## Ti₂ZnSn (I4̄m2)
optPBE-vdW results
remark: without LO-TO splitting
highest zone-center phonon frequency: 262 cm-1

## LiSr₂AgP₂ (P6̄m2)
BEEF-vdW results
remark: without LO-TO splitting
highest zone-center phonon frequency: 325 cm-1

## TiGeSi₂O₈ (Immm), ε_biax = -0.8% in the (001) plane
r2SCAN+D3(BJ) results
remark: without LO-TO splitting
highest zone-center phonon frequency: 930 cm-1

## Hf₂TiAlC₄ (Pmmm)
PET-OMAD-S (machine-learned potential) results
remark: without LO-TO splitting
highest zone-center phonon frequency: 734 cm-1

## C15 TaV2 (Fd-3m), -1.6% biaxial strain in the (111) plane
GGA-PBEsol results
remark: without LO-TO splitting
highest zone-center phonon frequency: 382 cm-1

## WMoSi (Pmmn)
GGA-PBEsol results
remark: without LO-TO splitting
highest zone-center phonon frequency: 432 cm-1

## NbPt (Amm2), [001] axis strained uniaxially by +0.5%
GGA-PBEsol results
remark: without LO-TO splitting
highest zone-center phonon frequency: 221 cm-1

## Hf₂Mn₃Fe (R3̄m), [0001] axis strained uniaxially by -1%
r²SCAN results
remark: doubtful; without LO-TO splitting
highest zone-center phonon frequency: 331 cm-1

## 3R-MoSe₂
CHGNet 0.3.0+D3(BJ) (machine-learned potential) results
remark: without LO-TO splitting
highest zone-center phonon frequency: 307 cm-1
experiment: MoSe2 (2H, P63/mmc): highest zone-centre phonon 353 cm⁻¹ (few layers, film, 2 layers, 300 K, confocal Raman)

## Ti₃Pt₂Si (P4/mmm)
optB88-vdW results
remark: without LO-TO splitting
highest zone-center phonon frequency: 344 cm-1

## CaZnBi (I4/mmm)
GGA-PBEsol results
remark: without LO-TO splitting
highest zone-center phonon frequency: 197 cm-1

## V2HfWS8 (Pmm2)
rVV10 results
remark: without LO-TO splitting
highest zone-center phonon frequency: 382 cm-1